When orthorhombic LaPdSn4 (space group Cmcm) is calculated with PET-OMAD-S (machine-learned potential), the bulk modulus is 68 GPa. We ran LDA (VWN) on cubic Cr3Fe (space group Pm-3n) (remark: doubtful) and found that its density of states within about 0.2 eV of the Fermi level is 1.631 states/eV per atom. We ran HSE06 on orthorhombic Ru3PtAl4 (space group Pmmm) and found that its volume is 13.3 Å³ per atom. When BeZn3S4 (space group P-43m) is calculated with PET-MAD-S 1.6 (machine-learned potential), the shear modulus (Hill average) is 42.38 GPa, the Young's modulus (Hill average) is 107.9 GPa, the elastic constant C11 is 115.4 GPa, the elastic constant C12 is 61.09 GPa, the elastic constant C44 is 57.15 GPa and the Poisson's ratio (Hill average) is 0.273. When cubic CuAlC4N4 (space group P-43m) is calculated with PBEsol, the volume is 19.6 Å³ per atom. We ran PBEsol on stannite CZSiS and found that its volume is 17.6 Å³ per atom. Measurements on Cu2ZnSiS4 (Pmn21) find a volume of 18.26 Å³/atom (296 K, diffraction). We ran rVV10 on monoclinic Co3PtSe4S4 (space group C2/m) and found that its formation energy is -0.36 eV per atom. We ran LDA on hexagonal Hf2S (dihafnium sulfide) (space group P63/mmc) and found that its volume is 18.2 Å³ per atom. We ran HSE06 on Hg3Mn3Se2Te4 (space group P3m1) (remark: doubtful: it includes the strain energy of another functional's geometry) and found that its formation energy is -0.49 eV per atom. We ran GAM on stannite Cu2CdGeTe4 (under uniaxial strain of -1% in the [001] direction) and found that its calculated band gap is 0.00 eV. When Ba2OHI (space group P-1) (P-1 order with 43% unlike pairs) is calculated with PBEsol (remark: doubtful: it relaxed to a cell whose proportions differ from the given one's by over 8%), the formation energy is -1.86 eV per atom. We ran rSCAN on FeSi-type chromium monogermanide (-3% (001) biaxial strain) and found that its magnetic moment is 0.89 μB per atom. We ran r²SCAN-L on cubic Pb7SnSe8 (space group Fm-3m) (-0.5% (001) biaxial strain) and found that its energy relative to the unstrained cell is 0.659 meV/atom and its mean in-plane stress, positive in tension is -0.696 GPa. We ran MACE-MPA-0 (machine-learned potential) on tetragonal Co2Fe (space group I4/mcm) and found that its formation energy is 0.28 eV per atom. When rhombohedral CaZrN2 (space group R-3m) (lattice parameters set to SrZrN2 values) is calculated with SevenNet-0 (machine-learned potential), the lowest optical phonon at the zone centre (negative if imaginary) is 45.97 cm⁻¹. When tetragonal Hf4Fe3Pt (space group P4/mmm) is calculated with MACE-MPA-0 (machine-learned potential), the lowest optical phonon at the zone centre (negative if imaginary) is 39.45 cm⁻¹. We ran GFN1-xTB (tight binding) on orthorhombic Cu2MgCl4 (space group Aem2) (at a pressure of 0.5 GPa) and found that its calculated smallest direct gap is 1.334 eV. We ran PET-MAD-S 1.6 (machine-learned potential) on cubic AgYPo2 (space group Fd-3m) and found that its volume is 31.6 Å³ per atom. When triclinic C18H10Cl2O2S2 (space group P-1) (at a pressure of 8 GPa) is calculated with DD-RSH-CAM, the calculated smallest direct gap is 2.382 eV. When C18H10Cl2O2S2 (P-1) at ambient pressure is measured, the optical gap is 2.08 eV (295 K, optical spectroscopy). We ran r2SCAN on triclinic MgAgInSe2S (space group P1) and found that its volume is 26.2 Å³ per atom. We ran rMGGAC on orthorhombic Rh3AgCu2Al2 (space group Pmmm) and found that its calculated band gap is 0.00 eV. We ran HSE06 on orthorhombic Ag5PO4F2 (space group Amm2) (under uniaxial strain of -3% in the [100] direction) and found that its longest distance from F to its first shell of neighbours is 2.608 Å and its mean transverse strain is 1.617 %. When BaSiCl6 (space group Fm-3m) is calculated with r2SCAN, the formation energy is -1.69 eV per atom. We ran r2SCAN on wurtzstannite copper cadmium germanium sulfide (under uniaxial strain of -1.6% in the [001] direction) and found that its volume is 19.7 Å³ per atom. As measured, unstrained Cu2CdGeS4 (Pmn21) has a volume of 19.85 Å³/atom (diffraction). When rhombohedral AgInSe2 (AISe) (space group R-3m) is calculated with PBEsol, the density of states within about 0.2 eV of the Fermi level is 0.361 states/eV per atom and the mean Fermi velocity is 4.811 10⁵ m/s. When B2 MnRh is calculated with PBEsol, the density of states within about 0.2 eV of the Fermi level is 0.778 states/eV per atom, the mean Fermi velocity is 4.142 10⁵ m/s, the spin polarisation near the Fermi level is 76.75 %, the shear modulus (Hill average) is 92.85 GPa, the Young's modulus (Hill average) is 242.1 GPa and the elastic constant C11 is 288.3 GPa. We ran r2SCAN on Co4Si (space group I4/m) (spins ferromagnetic) and found that its volume is 10.8 Å³ per atom. When monoclinic Zr4Pd3Au (space group Pm) is calculated with PBEsol, the density of states within about 0.2 eV of the Fermi level is 0.990 states/eV per atom. When tetragonal Li2BaSiO4 (barium lithium orthosilicate) (space group I-42m) is calculated with HSE06, the volume is 12.3 Å³ per atom. As measured, Li2BaSiO4 (P63cm) has a volume of 12.55 Å³/atom (298 K, diffraction). When monoclinic SnGeO4 (space group P21/c) is calculated with r2SCAN, the electron effective mass is 0.23 electron masses. We ran r²SCAN+rVV10 on trigonal Ti3SSe2Te3 (space group P3m1) and found that its volume is 24.4 Å³ per atom. We ran r2SCAN on trigonal B5AlP5As (space group P3m1) and found that its formation energy is -0.30 eV per atom.